First-principles data

Crystal; Symmetry; System; Functional; Result; experiment
MgZnSe2; P3m1; neutral Zn vacancy, 36-atom cell; WC; "theoretical maximum gap around the Fermi energy 1.581 eV; theoretical E_gap (HOMO-LUMO) 0.000 eV"; -
Sn2S3Se; #44; Cl dopant on a Se site, sublattice concentration 1/4; revPBE; "theoretical maximum gap around the Fermi energy 0.708 eV; theoretical E_gap (HOMO-LUMO) 0.000 eV"; -
alpha-quartz silicon dioxide; #152; neutral Si vacancy, simulation box of 27 atoms; HSE06@PBE; "theoretical maximum gap around the Fermi energy 3.722 eV; theoretical E_gap (HOMO-LUMO) 0.840 eV; net spin magnetic moment per cell 4 μB; highest spin moment of any atom 0.609 μB"; undoped SiO2 (P3121): band gap 8.6 eV (XPS valence edge plus core-level electron energy loss onset)
Bi2Sb2S3Te3; -; P dopant on a S site (next to 3 Sb) in a sheet, sublattice concentration 1/6; HSE06 hybrid DFT; "theoretical maximum gap around the Fermi energy 0.894 eV; theoretical E_gap (HOMO-LUMO) 0.000 eV"; -
In2ZnGeO6; #148; Bi dopant on a Ge site, sublattice concentration 1/4; DFT (PBE); "theoretical maximum gap around the Fermi energy 0.963 eV; theoretical E_gap (HOMO-LUMO) 0.000 eV"; -
GeSi2N4; #11; neutral Si vacancy (site 1 of 2), simulation box of 28 atoms; HSE03; "theoretical maximum gap around the Fermi energy 2.490 eV; theoretical E_gap (HOMO-LUMO) 0.000 eV; net spin magnetic moment per cell 4 μB; highest spin moment of any atom 0.796 μB"; -
wurtzite cadmium sulphide; #186; -0.8% biaxial strain in the (0001) plane; DFT (PBEsol); "theoretical maximum gap around the Fermi energy 0.964 eV; theoretical E_gap (HOMO-LUMO) 0.964 eV"; unstrained CdS (greenockite, P63mc): band gap 2.4 eV
RbNaH2O2; Pm; Cs substituting for Rb, 1 in 6; PBE+D3; "theoretical maximum gap around the Fermi energy 2.505 eV; theoretical E_gap (HOMO-LUMO) 2.505 eV"; -
ZnCaF4; #88; neutral Zn vacancy, simulation box of 24 atoms; DFT (PBEsol); "theoretical maximum gap around the Fermi energy 5.590 eV; theoretical E_gap (HOMO-LUMO) 0.030 eV"; -
Mg2GeSiO6; R3; neutral Ge interstitial, 40-atom cell; HSE06@PBE; "theoretical maximum gap around the Fermi energy 3.033 eV; theoretical E_gap (HOMO-LUMO) 3.033 eV"; -
buetschliite (CaK2C2O6); -; Sr dopant on a K site, sublattice concentration 1/8; r2SCAN meta-GGA; "theoretical maximum gap around the Fermi energy 4.743 eV; theoretical E_gap (HOMO-LUMO) 0.000 eV"; -
Al3In4P5As2; #8; -; HSE06@PBE; "theoretical maximum gap around the Fermi energy 1.627 eV; theoretical E_gap (HOMO-LUMO) 1.627 eV"; -
CdMg3F8; #63; Na dopant on a Mg site (site 2 of 2), sublattice concentration 1/6; HSE06 hybrid DFT; "theoretical maximum gap around the Fermi energy 6.803 eV; theoretical E_gap (HOMO-LUMO) 0.119 eV; net spin magnetic moment per cell 1 μB; highest spin moment of any atom 0.179 μB"; -
La2Si2O7; P21/m; Bi substituting for Si (site 2 of 2), 25% Bi; HSE06@PBE; "theoretical maximum gap around the Fermi energy 2.858 eV; theoretical E_gap (HOMO-LUMO) 1.286 eV; net spin magnetic moment per cell 1 μB; highest spin moment of any atom 0.182 μB"; -
Ge3Si3N8; #146; In dopant on a Ge site, sublattice concentration 1/6; DFT-LDA; "theoretical maximum gap around the Fermi energy 2.888 eV; theoretical E_gap (HOMO-LUMO) 0.000 eV"; -
YSc4In2N7; Cm; -; SCAN; "theoretical maximum gap around the Fermi energy 1.269 eV; theoretical E_gap (HOMO-LUMO) 1.269 eV"; -